Computed values

tetragonal LuFeNO in P4/mmm, spins parallel / AM05 / atomic volume 11.4 A^3/atom
cubic TaRh₃B in Pm3̄m / RPA@r²SCAN / formation enthalpy -0.26 eV per atom
monoclinic gold(III) chloride in P2₁/c, +0.75% biaxial strain in the (001) plane / r²SCAN+D3(BJ) / unit-cell parameter a 6.523 Å / cell parameter along the c axis 6.328 Å / ρ_calc 4.824 g/cm^3 / mean nearest-neighbor separation 2.283 Å / minimum first-shell distance around Cl 2.258 Å / maximum first-shell bond length around chlorine 2.356 Å [measured: AuCl3 (P21/c): a = 6.57, b = 11.04, c = 6.44 Å (X-ray cell quoted from Acta Cryst. 11, on the paper's own axes); unstrained AuCl3 (monoclinic, P21/c): density = 4.7 g/cm³ (298 K)]
tetragonal Ba₃Sc₂O₇ in I4/mmm / MACE-MPA-0 (machine-learned potential) / formation enthalpy -2.90 eV per atom
Cs3NbO4 in I-42m, on the lattice of Rb3NbO4 / DFT-r2SCAN / electron effective mass 0.48 m₀
CrGeAl2 in I4/mmm / WC / atomic volume 14.4 A^3/atom
orthorhombic CaMg₂Ir in Cmcm / DFT-r2SCAN / atomic volume 22.0 A^3/atom
monoclinic Mg₆Zn₃HgS₂Te₈ in Cm / DFT-PBEsol / atomic volume 29.7 A^3/atom
monoclinic Cu₂InGa₄ in C2/m, -1.5% biaxial strain in the (100) plane / SOGGA / density of states N(E) averaged over approximately EF ± 0.2 eV 0.340 states/eV per atom / mean in-plane stress (negative in compression) -1.837 GPa
orthorhombic GaAlBi₂ in Pmm2, +3% biaxial strain in the (001) plane, other dimensions held / DFT-PBEsol / mean in-plane stress (negative in compression) 2.507 GPa
TiWCoAl6 in P2 / DFT-PBEsol / atomic volume 14.7 A^3/atom
Co2AlSi2 in P-3m1, -1% biaxial strain in the (0001) plane / DFT-PBEsol / density of states N(E) averaged over approximately EF ± 0.2 eV 0.281 states/eV per atom / strain energy Es 2.930 meV/atom / mean in-plane stress (negative in compression) -3.901 GPa
Mg3Cd3Se4Te2 in P3m1 / DFT-PBEsol (remark: without LO-TO splitting) / ω_max(Γ) 314 cm⁻¹
orthorhombic LaYAl₂O₆ in Imm2 / vdW-DF-cx / calculated direct band gap 4.104 eV
Cd3Zn2S3Te2 in I-4m2 / PBEsol+D3 / electron effective mass 0.10 m₀
rhombohedral InB₄P₃As₂ in R3m / DFT-HSE06 (remark: doubtful: it includes the strain energy of another functional's geometry) / formation enthalpy -0.07 eV per atom